Calculated properties

Q: What does HSE06 hybrid DFT give for monoclinic NiLiO₂ (P2₁/c)?
A: The calculated band gap is 2.43 eV.
As measured, NiLiO2 (R-3m) has a band gap of 0.4 eV (powder).

Q: What does HSE06 hybrid DFT give for orthorhombic AuRbO₂ (Cmcm)?
A: The calculated band gap is 3.30 eV.

Task: estimate the HSE06 hybrid DFT result for tetragonal ordered Mg₀.₅Zn₀.₅S (I-42d).
Answer: calculated band gap 3.94 eV

Q: What does r2SCAN+rVV10 give for ZnGaAsTe (Cc)?
A: The calculated band gap is 1.20 eV.

Q: What does r2SCAN meta-GGA give for CsCl-type RhHf?
A: The calculated band gap is 0.00 eV.
In experiments on RhHf (phase not stated), the band gap is 0 eV (a metal, no gap).

Task: estimate the HSE06 hybrid DFT result for orthorhombic SrAg₂SiSe₄ (I222).
Answer: calculated band gap 0.97 eV

Q: What does GW (G0W0@r2SCAN) give for Na2HgSe2 (Ibam)?
A: The calculated band gap is 2.06 eV.

Task: estimate the HSE06 hybrid DFT result for Na3HSe (Pm-3m).
Answer: calculated band gap 3.84 eV

Q: What does r2SCAN+rVV10 give for rhombohedral TlI₃ (R-3m)?
A: The calculated band gap is 0.93 eV.

Task: estimate the an optimally tuned hybrid with spin-orbit coupling result for trigonal WTa₂K₂O₉ (P3m1).
Answer: calculated band gap 3.65 eV

Q: What does r2SCAN meta-GGA give for tetragonal TlLiS₂ (I4/mcm)?
A: The calculated band gap is 1.38 eV.

Task: estimate the HSE06 hybrid DFT result for trigonal TlLiCs₂F₆ (P-3m1).
Answer: calculated band gap 5.73 eV

Q: What does an optimally tuned hybrid with spin-orbit coupling give for monoclinic BiBa₂TlS₄ (Cm)?
A: The calculated band gap is 1.46 eV.

Q: What does HSE06 hybrid DFT give for tetragonal GaAgTe₂ (P-4m2)?
A: The calculated band gap is 0.51 eV.
Experiment gives GaAgTe2 (chalcopyrite, I-42d) a band gap of 1.32 eV (direct).

Task: estimate the HSE06 hybrid DFT result for monoclinic K₂BrClF₂ (C2/m).
Answer: calculated band gap 4.22 eV

Q: What does HSE06 hybrid DFT give for hexagonal SrP (P-62m)?
A: The calculated band gap is 1.14 eV.

Task: estimate the DD-r2SCANH with spin-orbit coupling result for Ti2NbO2N3 (C2/m).
Answer: calculated band gap 2.07 eV

Q: What does HSE06 hybrid DFT give for orthorhombic BC₂N (P222₁)?
A: The calculated band gap is 3.33 eV.
Measurements on BC2N (phase not stated) find a band gap of 2.0 eV.

Q: What does HSE06 hybrid DFT give for rhombohedral WK₃O₃F₃ (R3)?
A: The calculated band gap is 6.23 eV.
As measured, WK3O3F3 (phase not stated) has a band gap of 4.3 eV (single crystal, inter-band transition energy).

Task: estimate the r2SCAN+rVV10 result for monoclinic SnCr₂S₄ (P2/m).
Answer: calculated band gap 0.00 eV

Q: What does HSE06 hybrid DFT give for rhombohedral NaRb₃CsH₅ (R3m)?
A: The calculated band gap is 3.50 eV.

Q: What does r2SCAN meta-GGA give for tetragonal GaBe₂CuS₄ (I-4)?
A: The calculated band gap is 2.48 eV.

Q: What does r2SCAN+rVV10 give for hexagonal In₂SrP₂ (P6₃/mmc)?
A: The calculated band gap is 0.78 eV.

Q: What does HSE06 hybrid DFT give for triclinic PtLu₆Cl₁₀ (P-1)?
A: The calculated band gap is 1.40 eV.

Q: What does r2SCAN+D4 give for monoclinic TaIBr₂F₆ (C2)?
A: The calculated band gap is 2.20 eV.

Task: estimate the HSE06 with spin-orbit coupling result for orthorhombic PdK₂As₂ (Cmcm).
Answer: calculated band gap 1.56 eV

Q: What does r2SCAN meta-GGA give for monoclinic Sn₂Hg₂Sr (C2/m)?
A: The calculated band gap is 0.00 eV.

Q: What does HSE06 hybrid DFT give for monoclinic NaPOS₂ (P2₁)?
A: The calculated band gap is 5.07 eV.

Task: estimate the HSE06 hybrid DFT result for NaLaTi2O6 (R32).
Answer: calculated band gap 3.63 eV

Q: What does HSE06 hybrid DFT give for KAg(CN)2 (P-31c)?
A: The calculated band gap is 4.34 eV.

Task: estimate the HSE06 hybrid DFT result for cubic TlCsF₃ (Fm-3m).
Answer: calculated band gap 3.19 eV

Task: estimate the HSE06 hybrid DFT result for skutterudite CoAs₃.
Answer: calculated band gap 0.63 eV
Measurements on CoAs3 (Im-3) find a band gap of 0.18 eV (skutterudite, polycrystal, hot-pressed, thermal gap from resistivity).